We ran r2SCAN meta-GGA on the Fe-Co-Sn compound Fe2CoSn3 (Cmmm) and found that its atomic volume is 18.3 A^3/atom.
When the indium gallium nitride InGaN2 (R-3m) (under 3 GPa pressure) is calculated with vdW-DF-C09, the atomic volume is 11.1 A^3/atom.
We ran HSE06 hybrid DFT on the zirconium titanium selenide ZrTiSe4 (P-1) and found that its atomic volume is 22.6 A^3/atom. In the lab, ZrTiSe4 (P2/m) shows a volume of 23.13 Å³/atom (diffraction).
We ran HSE06 hybrid DFT on the yttrium titanium nitride YTi2N3 (P-3m1) and found that its atomic volume is 10.7 A^3/atom.
When LiBiTi2O6 (Pmm2) is calculated with r2SCAN meta-GGA, the atomic volume is 13.0 A^3/atom.
We ran GGA-PBEsol on Hg4SSeTe2 (I-42m) (-2.4% axial strain in the [110] direction) and found that its atomic volume is 30.4 A^3/atom.
We ran SevenNet-0 (machine-learned potential) on YInSSe (R3m) and found that its atomic volume is 27.7 A^3/atom.
We ran HSE06 hybrid DFT on Cd3MgS2Se2 (R3m) and found that its atomic volume is 26.5 A^3/atom.